Simulation summary

crystal & space group & system & functional & remark & volume [Å3/atom] & experiment \\
\hline
CoCd$_3$Se$_2$S$_2$ & Amm2, orthorhombic & FM spin arrangement & DFT (PBE) & - & 26 & - \\
Sn$_2$Ge$_5$Si & Pm, monoclinic & - & SCAN & - & 25 & - \\
CrTi$_2$ZrC$_4$ & C2/m, monoclinic & under biaxial strain of -1% in the (001) plane & PET-OMat-S (machine-learned potential) & - & 10 & - \\
PtIrGe$_2$ & Pmn2$_1$, orthorhombic & at 3 GPa & DFT (r2SCAN) & - & 16 & - \\
NbRuSr$_2$O$_6$ & P4/mcc, tetragonal & - & DFT (PBEsol) & - & 12 & - \\
cubic HfRb$_2$I$_6$ & - & - & SevenNet-l3i5 (machine-learned potential) & - & 46 & - \\
wurtzite InSb & - & - & PBE+D3 & - & 36 & InSb (F-43m): volume 33.98 Å³/atom (diffraction) \\
CuSnO2 & P4mm & +0.5% biaxial strain in the (001) plane & rev-vdW-DF2 & - & 16 & - \\
K$_2$BrI & P4/mmm, tetragonal & - & CHGNet 0.3.0 (machine-learned potential) & - & 37 & - \\
AlGaN$_2$ & P3m1, trigonal & under biaxial strain of -2.4% in the (0001) plane & PET-OMat-S (machine-learned potential) & - & 11 & - \\
GeSi$_4$C & Imm2, orthorhombic & - & PET-OMat-S (machine-learned potential) & - & 17 & - \\
In$_2$Pt$_{10}$CS & Pmmm, orthorhombic & at 1.5 GPa & DFT (PBE) & - & 16 & - \\
ZnHgSe$_2$ & P3m1, trigonal & - & PET-OMAD-S (machine-learned potential) & - & 25 & - \\
InTaS$_2$ & P-6m2, hexagonal & - & DFT (PBE) & - & 21 & - \\
SbTaO$_4$ & Cmmm, orthorhombic & - & MACE-MPA-0 (machine-learned potential) & - & 14 & SbTaO4 (Pnna): volume 13.37 Å³/atom (diffraction) \\
W3MoSe8 & Pmm2 & +0.75% biaxial strain in the (010) plane & PBE+D3(BJ) & - & 20 & - \\
CoMnSc$_{12}$Te$_4$ & P-62m, hexagonal & under biaxial strain of +2.25% in the (0001) plane & DFT (PBEsol) & - & 22 & - \\
PtCoRuSi$_6$ & Fmm2, orthorhombic & - & MACE-MPA-0 (machine-learned potential) & - & 15 & - \\
Sr$_2$CsAsCl$_2$ & P-6m2, hexagonal & - & PW91 & - & 35 & - \\
VNb$_4$N$_5$ & R-3m, rhombohedral & - & DFT (LDA) & - & 10 & - \\
InGa2PAs2 & Imm2 & - & DFT (PBEsol) & - & 24 & - \\
Zr$_3$HfN$_4$ & R-3m, rhombohedral & -0.75% [0001] uniaxial strain & PET-OMat-S (machine-learned potential) & - & 12 & - \\
MoPt2-type Ni$_2$V & - & under biaxial strain of -1% in the (100) plane & MEAM (force field) & doubtful: it relaxed to a cell whose proportions differ from the given one's by over 8% & 12 & unstrained Ni2V (Immm): volume 11.57 Å³/atom (diffraction) \\
Fe$_2$CoO$_4$ & F-43m, cubic & - & MACE-MPA-0 (machine-learned potential) & - & 11 & - \\